According to DFT-PBE, trigonal TaNb2WC2 in P3m1, no. 156 has a V/N of 13.7 Å3/atom. According to DFT-PBE, NiIn4 in I4/mmm (remark: without LO-TO splitting) has a highest Γ-point phonon frequency of 135 cm⁻¹. According to LDA+SOC, hexagonal B2NAs in P-6m2, no. 187 (on the lattice of B2NP) has an average DOS within approximately ±0.2 eV of the Fermi level of 0.003 states/eV per atom. At the DFT-PBE level, a 2D form of Sc2Ge2S5 shows an electron affinity (EA) of 5.02 eV. At the PET-MAD-S 1.6 (machine-learned potential) level, orthorhombic HfTiNi2Sn2 in Pmn21, no. 31 (+4.5% biaxial strain in the (100) plane, other dimensions held) shows a minimum optical phonon frequency ω_min at the Γ point (imaginary modes negative) of 71.01 cm⁻¹. At the DFT (LDA) level, trigonal LaYS3 (lanthanum yttrium sulfide) in P3m1, no. 156 shows a Debye temperature ΘD from the average sound velocity of 247.4 K. At the HSE06@PBE level, Al4N3P in Pm (+1% biaxial strain in the (001) plane) shows a theoretical energy band gap of 1.41 eV. According to DFT-PBEsol, tetragonal WMoAgAl5 in P4/mmm, no. 123 (+1.2% biaxial strain in the (100) plane) has an average DOS within approximately ±0.2 eV of the Fermi level of 0.199 states/eV per atom. Measurements on unstrained CsCl (Pm-3m) find a static permittivity of 6.68 (4.2 K). At the DFT-PBE level, α-caesium chloride in Pm-3m, no. 221 (+1.5% biaxial strain in the (110) plane, other dimensions held) shows an εs of 11.4. According to MS2, M'-type yttrium orthotantalate (at 15 GPa) has an electron band mass of 1.78 m0. At the DFT-PBE level, tetragonal W3MoO12 in I4mm, no. 107 (+2% uniaxial strain along [110]) (remark: doubtful: the gap is so narrow that the bands may be inverted) shows an orientationally averaged effective hole mass (harmonic average) of 1.637 m0. According to rSCAN, tetragonal TiTaMo6 in P4/mmm, no. 123 has an average DOS within approximately ±0.2 eV of the Fermi level of 0.547 states/eV per atom. In experiments on ZrO2 (tetragonal, P42/nmc), the smallest direct gap is 5.87 eV (film, nanostructure, 5 nm layers in Al2O3 nanolaminate, Al2O3 absorption subtracted, optical transmission and reflection). At the revPBE level, tetragonal zirconium(IV) oxide shows a theoretical Eg^dir of 4.187 eV. At the MACE-MPA-0 (machine-learned potential) level, MgZn2S3 in P3m1 shows a B0 of 65 GPa. According to SevenNet-l3i5 (machine-learned potential), trigonal Ta5MoN6 in P-31m, no. 162 has a formation energy of -0.86 eV/atom. When Cs3CoBr5 (tetragonal, I4/mcm) is measured, a = 9.62, c = 15.16 Å. According to DFT-PBE, tetragonal Cs3CoBr5 in I4/mcm, no. 140 (no spin) has a unit-cell edge length a of 9.917 Å, a density ρ of 3.851 g/cm^3 and an average nearest-neighbor distance of 2.954 Å. At the DFT-r2SCAN level, InGaAsSb in I-4m2 shows a density ρ of 5.506 g/cm^3, an average nearest-neighbor distance of 2.595 Å, a unit-cell edge length a of 8.639 Å and a c lattice constant of 12.32 Å. At the DFT-PBE level, hexagonal Sc3Co9Sn3Si2 in P-62m, no. 189 shows a largest single-site spin moment (m_max) of 0.000 Bohr magnetons. According to DFT-PBE, rock-salt lanthanum monoantimonide in Fm-3m, no. 225 (+2% biaxial strain in the (001) plane, other dimensions held) has a strain-induced change in total energy of 11.29 meV per atom and an average in-plane stress (tensile positive) of 2.475 GPa. At the SevenNet-0 (machine-learned potential) level, tetragonal Nb2S5 in I4/mmm, no. 139 shows a minimum optical phonon frequency ω_min at the Γ point (imaginary modes negative) of -93.33 cm⁻¹. According to GFN1-xTB (tight binding), rhombohedral Pb4SSe2Te in R3m, no. 160 (-0.5% biaxial strain in the (0001) plane) has a V/N of 26.2 Å3/atom. At the GW (G0W0 from PBE) level, orthorhombic InAlPAs in Pmm2, no. 25 (+2.4% biaxial strain in the (001) plane, other dimensions held) shows a theoretical energy band gap of 1.18 eV. According to DFT-PBE, orthorhombic Al4PAs3 in Amm2, no. 38 (-1.6% biaxial strain in the (001) plane) has a V/N of 22.4 Å3/atom. At the PET-OMat-S (machine-learned potential) level, cubic CuPdNiZn in F-43m, no. 216 shows a formation energy of -0.22 eV/atom.